Computed values

r²SCAN+SOC predicts that BaNiSn3 [I4mm] (-2% biaxial strain in the (001) plane) has an average DOS within approximately ±0.2 eV of the Fermi level of 0.327 states/eV per atom, an elastic strain energy of 8.038 meV/atom and an average in-plane normal stress (+ tensile, − compressive) of -2.614 GPa.
r²SCAN+rVV10 predicts that CsRb2InCl4 [P2/m, monoclinic] (remark: doubtful) has a directional harmonic mean hole mass ⟨1/m_h*⟩⁻¹ of 2.234 m₀.
r2SCAN predicts that Mg5S2Te3 [I-4m2] (+1.8% shear strain between [110] and [001]) (remark: without LO-TO splitting) has a highest optical phonon frequency at Γ of 329 cm^-1.
HISS predicts that BaPbWO6 [P312, trigonal] has a calculated bandgap of 3.29 eV.
LDA predicts that Zr6Se3S [Amm2, orthorhombic] (remark: doubtful: it includes the strain energy of another functional's geometry) has a formation energy per atom of -1.20 eV/atom.
LDA gives Sr2PdPtBi2 [Pc] (remark: doubtful: it includes the strain energy of another functional's geometry) a formation energy per atom of -0.73 eV/atom.
HSE06 gives Pd3Au [I4/mmm, tetragonal] (biaxially strained by -1.5% in the (100) plane) an average DOS within approximately ±0.2 eV of the Fermi level of 0.876 states/eV per atom, an average Fermi velocity of 3.856 10⁵ m/s, an elastic strain energy of -0.677 meV/atom and an average in-plane normal stress (+ tensile, − compressive) of 0.661 GPa.
HSE06 gives Sn3Pb6Si [R3m, rhombohedral] an atomic volume of 37.3 Å³ per atom.
MACE-MPA-0 (machine-learned potential) gives BaAg5 [F-43m, cubic] a lowest ω_opt(Γ) (< 0 if imaginary) of 36.15 cm^-1.
r2SCAN gives TiCoAg [I4mm, tetragonal] an average DOS within approximately ±0.2 eV of the Fermi level of 0.529 states/eV per atom and an average Fermi velocity of 2.587 10⁵ m/s.
r²SCANh predicts that CuAl3As2Te2 [P-4m2, tetragonal] has a calculated minimum direct energy gap of 1.700 eV.
r²SCAN+SOC gives In5N2PAs2 [R3m, rhombohedral] an average DOS within approximately ±0.2 eV of the Fermi level of 0.076 states/eV per atom.
SCAN predicts that HfZr3C [Pm-3m, cubic] has an atomic volume of 19.5 Å³ per atom.
SevenNet-l3i5 (machine-learned potential) predicts that CuNiGe4 [R-3m, rhombohedral] has a bulk elastic modulus of 87 GPa.
LAK gives ZrTiNb2N4 [Pmm2, orthorhombic] (remark: doubtful: it includes the strain energy of another functional's geometry) a formation energy per atom of -1.38 eV/atom.
GW (G₀W₀@r²SCAN) predicts that K2HfCl2I4 [C2/m] (-2.4% uniaxial strain along [001]) has a calculated bandgap of 4.28 eV.
AM05+SOC gives NaAu3HfTe4 [P-43m, cubic] a calculated bandgap of 0.50 eV.
PBEsol predicts that Cs3AgO2 [Ibam, orthorhombic] has an atomic volume of 28.1 Å³ per atom.
HSEsol predicts that HfZrPtSe6 [P3m1, trigonal] ([11-20], [1-100] shear strain component = +2.25%) has a calculated minimum direct energy gap of 1.288 eV.
WC gives K3RbZnAs2 [R3m, rhombohedral] a calculated bandgap of 0.68 eV.
LDA gives NiPd3Si8 [Pm-3m] a bulk elastic modulus of 151 GPa.
r2SCAN predicts that Na3Li3TePo2 [Imm2] has a static dielectric constant ε_0 of 8.6.
PBEsol gives NaAlGe [F-43m, cubic] a crystal density of 3.241 g/cm3, an avg. NN distance r_NN of 2.732 Å, a unit-cell edge length a of 6.310 Å and a mean Na-site bond distance (CN = 4) of 2.732 Å.
PBEsol gives Sc4PS4 [I4/m, tetragonal] a C33 of 207.3 GPa, a C44 of 42.40 GPa, a VRH Poisson's ratio of 0.225, a polycrystalline longitudinal elastic wave velocity v_l of 6.866 km/s, a S-wave velocity of the polycrystalline material of 4.091 km/s and a θ_D^el of 504.8 K.
HSEsol+SOC predicts that PbHOBr [P6_3mc, hexagonal] has a calculated bandgap of 3.25 eV.
r2SCAN gives Ag3PS4 [Pmn21] (remark: without LO-TO splitting) a highest optical phonon frequency at Γ of 533 cm^-1.
HSE06 gives V4MoAl [P4/mmm, tetragonal] (at p = 6 GPa) (remark: without LO-TO splitting) a highest optical phonon frequency at Γ of 367 cm^-1.
PET-OMat-S (machine-learned potential) predicts that CrAg5 [Cmmm, orthorhombic] has a formation energy per atom of 0.17 eV/atom.
PET-OMat-S (machine-learned potential) gives alpha-Sn [Fd-3m, cubic] (biaxially strained by -1% in the (110) plane) (remark: without LO-TO splitting) a highest optical phonon frequency at Γ of 182 cm^-1. When Sn (alpha (diamond cubic), Fd-3m) is measured, the highest zone-centre phonon is 196.7 cm⁻¹ (film, 300 K, Raman mapping).
r2SCAN gives CeCoGe3 [I4mm, tetragonal] (uniaxial strain ∥ [100]: +1%) (remark: without LO-TO splitting) a highest optical phonon frequency at Γ of 303 cm^-1.
HSEsol predicts that LaPtSn [P-6m2, hexagonal] (biaxially strained by -2.4% in the (11-20) plane) (remark: doubtful) has an elastic strain energy of 8.318 meV/atom.
AM05 gives Pt5Ni [P4/mmm, tetragonal] a formation energy per atom of -0.03 eV/atom.